DFT results

DFT (PBEsol) run on rutile-like cobalt dicyanamide finished: unit cell dimension a = 6.685 Å, cell length b = 6.696 Å, lattice constant c = 7.022 Å [expt.: a = 5.975, b = 7.043, c = 7.404 Å (123 K, diffraction, on the paper's own axes)]
hybrid DFT (HSE06) run on NiRb2Sb2 (space group Cmcm) finished: m_e* = 0.28 m₀
DFT (r2SCAN) run on AuAgCa2As2 (space group P-6m2) finished: unit cell dimension a = 4.432 Å, lattice constant c = 7.884 Å, calculated density = 6.620 g/cm^3, mean nearest-neighbor separation = 2.782 Å, shortest interatomic distance = 2.559 Å
PET-OMat-S (machine-learned potential) run on Zn7NbSe8 (space group Cm), close pair finished: energy of the pair relative to the two isolated defects = -0.067 eV